Computed values

compound	symmetry	system	experimental value	method	remark	theoretical largest spacing between adjacent energy levels near the Fermi level [eV]	theoretical ε(lowest unoccupied) − ε(highest occupied) [eV]
Ba2O6TiZr	Fm-3m	v_Zr⁰ center, 40 atoms per supercell	undoped Ba2O6TiZr (alloy, Pm-3m): band gap 3.3 eV (diffuse reflectance)	DFT-PBE	doubtful: the moment doesn't fit the electron count, so bands are partly filled on this k-mesh	2.215	0.000